Calculated properties

According to DFT (PBE), the rh-indium(III) oxide(0001) surface (9.6 Å film) (remark: doubtful: it includes the strain energy of another functional's geometry) has a surface energy σ of 1.17 J/m^2.

At the PET-OMat-S (machine-learned potential) level, Ge₅Si (space group P3m1) shows an atomic volume of 23.2 Å³/atom.

At the DFT-LDA level, the (100) surface of InGaAlAs3 (space group Imm2) (4.1 Å film) shows an E_vac − E_VBM of 5.27 eV.

At the LAK level, the SiGeO₄(010) surface (space group Cmmm) (12.4 Å film) shows an EA of 5.37 eV.

According to DFT (PBEsol), chalcopyrite magnesium silicon phosphide has a C44 of 50.04 GPa, a ν_VRH of 0.315, a polycrystalline longitudinal sound velocity of 7.186 km s⁻¹, a speed of sound (shear waves, polycrystal) of 3.736 km s⁻¹ and a ΘD (elastic) of 453.2 K.

According to BLYP, a (001) thin film of lithium nitride hydride (about 10 Å thick, with Cu for the outermost Li) has an E_vac − E_VBM of 4.18 eV.

At the r2SCAN meta-GGA level, the indium monotelluride(101) surface (space group I4/mcm) (8.1 Å film) (remark: doubtful: it includes the strain energy of another functional's geometry) shows a surface energy σ of 0.39 J/m^2.

According to PET-MAD-S 1.6 (machine-learned potential), Na4HF3 (space group Pm-3m) has a polycrystalline shear modulus in the Voigt-Reuss-Hill approximation of 31.60 GPa, an E_Hill of 75.92 GPa, an energy relative to the composition-weighted average of NaF and NaH in their Fm3̄m forms of -7.663 meV/atom, a ν_VRH of 0.201, a polycrystalline longitudinal sound velocity of 5.784 km s⁻¹ and a speed of sound (shear waves, polycrystal) of 3.538 km s⁻¹.

According to DFT (PBE), a B-for-Si substitution (BSi) (4-fold site) in Si₂CGe (space group P3m1) (1 in 18) (remark: doubtful: it includes the strain energy of another functional's geometry) has a substitution energy E_sub of -0.93 eV.

At the DFT (PBE) level, Nb₃Ta₃Hf₂C₈ (space group Cm) shows a N(E) within ~0.4 eV of EF of 0.320 states/eV per atom.

According to r²SCAN+rVV10, the B20 nickel monosilicide(110) surface (9.5 Å film) has a N(E) within ~0.2 eV of EF of 0.372 states/eV per atom.

According to DFT (PBE), the (110) surface of NbO (space group Pm-3m) (6.9 Å film) has a vacuum work function of 3.09 eV.

According to r2SCAN meta-GGA, the Al₂CuMg(001) surface (space group Cmcm) (7.0 Å film) (remark: doubtful: it includes the strain energy of another functional's geometry) has a surface energy σ of 1.55 J/m^2.

According to DFT (PBEsol), neutral interstitial H (Hᵢ) in silica (space group P1) (24-atom cell, Si-rich) has a ΔEf of 2.30 eV.

According to DFT (PBE), cobalt arsenide (space group Pnma) has an atomic volume of 13.6 Å³/atom. Experimentally, it has a volume of 13.52 Å³/atom (diffraction).

According to HSE06 hybrid DFT, AlInCu₂O₄ (space group C2/m) has a calculated Eg^dir of 2.466 eV.